Crystal, Space group, System, Functional, Remark, Result, measured
Si, P4₃2₁2, -, GFN1-xTB (tight binding), -, volume per atom 20 Å^3/atom, Si (Fd-3m): volume = 20.02 Å³/atom (diffraction)
hafnium nickel arsenide (HfNi₄As₂), P4₂/mnm, -, PET-OMat-S (machine-learned potential), -, volume per atom 13 Å^3/atom, -
BiSbSe2Te, P2/m, "sheet, 1 layer", DFT (LDA), -, formation energy per atom -0.1 eV atom⁻¹, -
tin indium selenide (Sn₂In₂Se₅), Cm, -, PET-OMat-S (machine-learned potential), -, volume per atom 28 Å^3/atom, -
TiSSe, P3m1, "2D slab, 1L nanosheet", DFT (LDA), -, cleaving energy 0.3 J m⁻², -
Sn2SiGe3, P3m1, -, rev-vdW-DF2, -, calculated VBM–CBM gap 0.0 eV, -
ordered Ge₀.₅Si₄.₅C, Pm, -, DFT (LDA), -, average DOS within approximately ±0.4 eV of the Fermi level 0.093 states/eV per atom, -
YZnAsO(100) surface, P4/nmm, d_slab = 7.9 Å, HSE06@PBE, -, calculated minimum vertical band gap 1.608 eV, bulk YZnAsO (P4/nmm): band gap = 1.9 eV (optical)
ordered Hf₀.₅Zr₀.₅Se₁.₅Te₀.₅, Pm, -, DFT (LDA), doubtful, average DOS within approximately ±0.2 eV of the Fermi level 0.156 states/eV per atom, -
B3 AlAs(110) surface, -, d_slab = 10.1 Å, PBEsol+D3, doubtful: it includes the strain energy of another functional's geometry, surface energy 1.0 J m⁻², -
Mg₂Zn₄S₃Te₃(010) surface, Cm, d_slab = 6.2 Å, DFT (r2SCAN), -, ionization energy 6.1 eV, -
2-MnP4, P-1, "(001) surface, 9.8 Å film", DFT (PBE), doubtful, ionization energy 5.0 eV, -
tungsten molybdenum carbide (WMoC), P2₁/c, "(001) slab, d_slab = 12.2 Å", r2SCAN+rVV10, -, E_vac − EF 4.3 eV, -
Au₂Cu intermetallic, P-3m1, "(0001) slab, d_slab = 6.7 Å", DFT (r2SCAN), -, E_vac − EF 4.9 eV, -
ordered In₀.₅Al₀.₅As₀.₅Sb₀.₅, R3m, "neutral missing In atom (v_In), 28 atoms per supercell", DFT (PBE), "doubtful: the moment doesn't fit the electron count, so bands are partly filled on this k-mesh", net spin magnetization integrated over the cell 1.492 μ_B; maximum local spin moment 0.221 μ_B, -
NiCu₂Al₃ intermetallic, P-3m1, "(10-10) slab, d_slab = 10.7 Å", DFT (PBEsol), -, average DOS within approximately ±0.2 eV of the Fermi level 0.294 states/eV per atom, -